Computed values

shandite-type Co3Sn2S2, +3% biaxial strain in the (10-10) plane; MACE-MPA-0 (machine-learned potential); atomic volume: 16.2 Å³ per atom; vs measured: unstrained Co3Sn2S2 (R-3m): volume = 15.54 Å³/atom (diffraction)
Nb2Mo2CN3 in P2/m; DFT-PBE; minimum distance from C to its nearest neighbors: 2.168 angstrom; d_max from C to its first coordination shell: 2.204 angstrom
ordered In0.5Al0.5P in R-3m; DFT-PBEsol; mass per unit volume: 4.668 g/cm³; nearest-neighbor distance averaged over all atoms: 2.581 angstrom; lattice parameter a: 3.716 angstrom; cell length c: 18.18 angstrom; P-site bond length averaged over the 6 nearest neighbours: 2.630 angstrom
Fe3CoB4 in Pc; DFT-PBE; magnetic moment per atom: 0.53 μ_B/atom
MgO in R-3m; DFT-PBEsol; lattice parameter a: 2.965 angstrom; cell length c: 59.31 angstrom; mass per unit volume: 3.558 g/cm³; nearest-neighbor distance averaged over all atoms: 2.105 angstrom; shortest interatomic distance involving Mg: 2.098 angstrom; vs measured: MgO (magnesia, Fm-3m): density = 3.58 g/cm³
VRh2Sn in I4/mmm, +1% biaxial strain in the (001) plane, other dimensions held; DFT-r2SCAN; nearest-neighbor distance averaged over all atoms: 2.750 angstrom; minimum distance from Sn to its nearest neighbors: 2.750 angstrom; d_max from Sn to its first coordination shell: 2.936 angstrom
HgBr2 in P42/nmc, -3% biaxial strain in the (001) plane, other dimensions held; GW (G₀W₀@PBE); calculated band gap: 2.25 eV; vs measured: unstrained HgBr2 (Cmc21): band gap = 3.5 eV
Sn3PtSe8 in P-3m1, -0.8% biaxial strain in the (0001) plane; rev-vdW-DF2; atomic volume: 24.6 Å³ per atom